Simulation summary

With r2SCAN, from the elastic constants, we obtain for Kurrol's salt (sodium metaphosphate) (No. 14) a longitudinal sound speed of a polycrystal of 5.26 km/s, a shear sound speed of a polycrystal of 3.01 km/s and a Debye temperature from the elastic constants of 421 K.
Calculations on tetragonal AgIn2AsS2 (No. 119) with r2SCAN+rVV10, from the elastic constants yield a longitudinal sound speed of a polycrystal of 4.04 km/s, a shear sound speed of a polycrystal of 1.83 km/s and a Debye temperature from the elastic constants of 206 K.
With r2SCAN, from the elastic constants, we obtain for Ca2Nb2O7 (P-1) a longitudinal sound speed of a polycrystal of 5.15 km/s, a shear sound speed of a polycrystal of 2.73 km/s and a Debye temperature from the elastic constants of 354 K.
Calculations on tetragonal Zn2GeSiP4 (No. 82) with r2SCAN+rVV10, from the elastic constants yield a longitudinal sound speed of a polycrystal of 6.62 km/s, a shear sound speed of a polycrystal of 3.87 km/s and a Debye temperature from the elastic constants of 473 K.
Calculations on rhombohedral Ca4ZrO6 (No. 167) with r2SCAN, from the elastic constants yield a longitudinal sound speed of a polycrystal of 6.35 km/s, a shear sound speed of a polycrystal of 3.38 km/s and a Debye temperature from the elastic constants of 452 K.
Calculations on rhombohedral TmCuO2 (No. 166) with r2SCAN, from the elastic constants yield a longitudinal sound speed of a polycrystal of 5.05 km/s, a shear sound speed of a polycrystal of 2.32 km/s and a Debye temperature from the elastic constants of 306 K.
Calculations on rhombohedral ordered Hg0.8Zn0.2S (No. 160) with r2SCAN, from the elastic constants yield a longitudinal sound speed of a polycrystal of 3.46 km/s, a shear sound speed of a polycrystal of 1.54 km/s and a Debye temperature from the elastic constants of 176 K.
With r2SCAN, from the elastic constants, we obtain for monoclinic Ca2Ni3O8 (No. 12) a longitudinal sound speed of a polycrystal of 7.16 km/s, a shear sound speed of a polycrystal of 3.69 km/s and a Debye temperature from the elastic constants of 549 K.
Calculations on orthorhombic Rb2SnAs2 (No. 72) with r2SCAN+rVV10, from the elastic constants yield a longitudinal sound speed of a polycrystal of 2.75 km/s, a shear sound speed of a polycrystal of 1.33 km/s and a Debye temperature from the elastic constants of 129 K.
Calculations on tetragonal MgGeAs2 (magnesium germanium diarsenide) (No. 122) with r2SCAN, from the elastic constants yield a longitudinal sound speed of a polycrystal of 4.87 km/s, a shear sound speed of a polycrystal of 2.66 km/s and a Debye temperature from the elastic constants of 300 K.
With r2SCAN+rVV10, from the elastic constants, we obtain for orthorhombic Hg2ZnSe3 (No. 44) a longitudinal sound speed of a polycrystal of 3.30 km/s, a shear sound speed of a polycrystal of 1.51 km/s and a Debye temperature from the elastic constants of 168 K.
With r2SCAN, from the elastic constants, we obtain for cubic EuY2O4 (No. 227) a longitudinal sound speed of a polycrystal of 5.64 km/s, a shear sound speed of a polycrystal of 2.85 km/s and a Debye temperature from the elastic constants of 373 K.
With r2SCAN, from the elastic constants, we obtain for epsilon-lutetium sesquisulfide a longitudinal sound speed of a polycrystal of 4.52 km/s, a shear sound speed of a polycrystal of 2.35 km/s and a Debye temperature from the elastic constants of 273 K. When it is measured, the Debye temperature is 265 K (calorimetric, adiabatic calorimetry).
With r2SCAN, from the elastic constants, we obtain for rhombohedral Al3O3(PO4) (No. 160) a longitudinal sound speed of a polycrystal of 9.73 km/s, a shear sound speed of a polycrystal of 5.36 km/s and a Debye temperature from the elastic constants of 821 K.
With r2SCAN, from the elastic constants, we obtain for roterbärite (BiCuPdSe3) a longitudinal sound speed of a polycrystal of 3.10 km/s, a shear sound speed of a polycrystal of 1.56 km/s and a Debye temperature from the elastic constants of 181 K.
Calculations on CdAlSbTe (R3m) with r2SCAN+rVV10, from the elastic constants yield a longitudinal sound speed of a polycrystal of 3.90 km/s, a shear sound speed of a polycrystal of 2.09 km/s and a Debye temperature from the elastic constants of 217 K.
Calculations on orthorhombic CaSc2O4 (calcium scandium oxide) (No. 62) with r2SCAN, from the elastic constants yield a longitudinal sound speed of a polycrystal of 8.46 km/s, a shear sound speed of a polycrystal of 4.84 km/s and a Debye temperature from the elastic constants of 702 K.
Calculations on Rb2HfO3 (Pnma) with r2SCAN, from the elastic constants yield a longitudinal sound speed of a polycrystal of 3.77 km/s, a shear sound speed of a polycrystal of 1.97 km/s and a Debye temperature from the elastic constants of 236 K.
Calculations on zinc-blende gallium mononitride with r2SCAN, from the elastic constants yield a longitudinal sound speed of a polycrystal of 7.53 km/s, a shear sound speed of a polycrystal of 4.29 km/s and a Debye temperature from the elastic constants of 622 K. As measured, GaN (P63mc) has a transverse speed of sound of 4.44 km/s (from the single-crystal elastic constants) and a Debye temperature of 592 K (calorimetric, T→0 limit from published cryogenic heat capacities). As measured, GaN (wurtzite, P63mc) has a longitudinal speed of sound of 8 km/s.
Calculations on Ge3Sb4O12 (I-43d) with r2SCAN, from the elastic constants yield a longitudinal sound speed of a polycrystal of 4.13 km/s, a shear sound speed of a polycrystal of 2.72 km/s and a Debye temperature from the elastic constants of 355 K.
Calculations on monoclinic BaMn2O(AsO4)2 (No. 5) with r2SCAN+U, from the elastic constants yield a longitudinal sound speed of a polycrystal of 4.70 km/s, a shear sound speed of a polycrystal of 2.52 km/s and a Debye temperature from the elastic constants of 338 K.
Calculations on stannite-type CuZn2GaSe4 with r2SCAN, from the elastic constants yield a longitudinal sound speed of a polycrystal of 4.49 km/s, a shear sound speed of a polycrystal of 2.40 km/s and a Debye temperature from the elastic constants of 280 K.
With r2SCAN+U, from the elastic constants, we obtain for Cu2NiTeO6 (I212121) a longitudinal sound speed of a polycrystal of 6.38 km/s, a shear sound speed of a polycrystal of 3.25 km/s and a Debye temperature from the elastic constants of 487 K.
Calculations on Ga2SiTe (I-42d) with r2SCAN, from the elastic constants yield a longitudinal sound speed of a polycrystal of 4.70 km/s, a shear sound speed of a polycrystal of 2.74 km/s and a Debye temperature from the elastic constants of 304 K.